Ba2IrGa in P-3m1 by r2SCAN meta-GGA -> total magnetic moment per atom 0.00 Bohr magnetons per atom
LaZrTa<sub>5</sub>W<sub>3</sub> in P4/nmm by r2SCAN meta-GGA -> total magnetic moment per atom 0.00 Bohr magnetons per atom
thortveitite-type indium germanate by r2SCAN+rVV10 -> E<sub>f</sub> -1.89 eV/atom
BaBiO<sub>2</sub>I in Cmcm by r2SCAN meta-GGA -> volume 25.6 Å3/atom; vs experiment: volume 24.69 Å³/atom (diffraction)
lead metastannate in R-3 by HSE06 hybrid DFT -> computed energy gap 4.11 eV; vs experiment: PbSnO3 (Fd-3m): band gap 2.8 eV (powder, UV-vis diffuse reflectance)
CeZr<sub>3</sub> in Pm-3m, (111) slab by DFT (PBE) -> workfunction 3.71 eV
LaRu<sub>2</sub>Ga<sub>2</sub>B in P4/mmm by r2SCAN+rVV10 -> total magnetic moment per atom 0.00 Bohr magnetons per atom
Sr<sub>2</sub>CuO<sub>2</sub>Br in R-3m by r2SCAN+rVV10 -> E<sub>f</sub> -2.30 eV/atom
SiO2: α-quartz with 1 C and 2 H added, in charge state +2, structure 45d7b2 by r2SCAN meta-GGA -> energy relative to the initial configuration -4.94 eV
BiAl3O6 in P-3 by r2SCAN+D4 -> volume 11.4 Å3/atom
schafarzikite-type zinc antimonite by r2SCAN meta-GGA -> volume 15.6 Å3/atom; vs experiment: volume 15.28 Å³/atom (diffraction)
Sr<sub>2</sub>CoFeO<sub>6</sub> in I4/mmm by r2SCAN+U -> total magnetic moment per atom 0.70 Bohr magnetons per atom; vs experiment: SrFe0.5Co0.5O3 (alloy, Pm-3m): saturation moment per atom 0.604 μB
CsS<sub>2</sub> in P1 by r2SCAN+rVV10 -> E<sub>f</sub> -0.85 eV/atom
Sr<sub>2</sub>PBr in R-3m by r2SCAN+rVV10 -> mass per unit volume 3.79 g/cm^3, E<sub>hull</sub> (compound itself excluded from the hull) -57 meV atom⁻¹, atomization energy per atom 4.06 eV/atom
LuSnSbO<sub>6</sub> in P312 by r2SCAN meta-GGA -> volume 12.7 Å3/atom
GaAs:Zn (N_Zn = 10^17.4 cm⁻³, T<sub>growth</sub> = 400 °C, anion share = 0.7) by VASP (PBEsol) (remark: an upper limit) -> log10 of the compensating charge concentration in cm⁻³ 12